Simulation summary

compound	symmetry	system	functional	remark	result	measured
Ga₂AlN₃	Cc, no. 9	-3% biaxial strain in the (001) plane, other dimensions held	PBE0@PBE	-	calculated smallest direct gap 4.652 eV	Ga2AlN3 (alloy, P63mc): band gap = 4.09 eV (film, photoluminescence peak)
MnFeTi₂O₆	R3, no. 146	at 4.5 GPa	GGA-PBEsol	-	net moment 0.10 μB/atom	-
Pd₄GeSi₃	Pm, no. 6	-	GGA-PBE	-	density 7.836 g/cm³; mean distance to the nearest neighbour 2.471 Å; lattice constant a 5.729 Å; lattice constant b 3.454 Å; lattice constant c 6.239 Å; β of the conventional cell 90.03 °	-
In₂AlAs₃	Cc, no. 9	-	GGA-PBE	-	density 4.872 g/cm³; mean distance to the nearest neighbour 2.546 Å; lattice constant a 7.376 Å; lattice constant b 12.79 Å; lattice constant c 7.371 Å; β of the conventional cell 109.3 °	-
cubic antiperovskite Cu₃PdN	-	-	GGA-PBEsol	-	bulk modulus 191 GPa	-
L12 LaPd₃	-	-3% biaxial strain in the (001) plane, other dimensions held	GGA-PBE	doubtful	density of states within about 0.2 eV of the Fermi level 0.240 states/eV per atom	-
InGaSnO₅	P2/m, no. 10	-	GGA-PBEsol	doubtful	hole mass (harmonic mean over directions) 3.972 m_e	-
NaFeF3	Cmcm	spins ferromagnetic	PBE0	-	largest spin moment on one atom 3.505 μB	NaFeF3 (Pnma): ordered moment = 4.246 μB (for Fe, 2 K, neutron powder diffraction)
TaHfC2	P4/mmm	-	MACE-MPA-0 (machine-learned potential)	-	shear modulus (Hill average) 230.5 GPa; Young's modulus (Hill average) 560.5 GPa; elastic constant C11 633.8 GPa; elastic constant C12 214.1 GPa; elastic constant C13 145.6 GPa; elastic constant C33 679.2 GPa	TaHfC2 (alloy, Fm-3m): Young's modulus = 559.3 GPa
Ta₂N₂PCl	Pc, no. 7	-	PET-MAD-S 1.6 (machine-learned potential)	-	energy of formation -0.92 eV/atom	-
NaCl-type CdS	-	-	GW (G0W0 from PBE)	-	calculated band gap 0.91 eV	CdS (P63mc): band gap = 2.5 eV
TiNbO₄	Cmmm, no. 65	+3% biaxial strain in the (001) plane	r²SCAN	-	volume 11.5 Å³/atom	-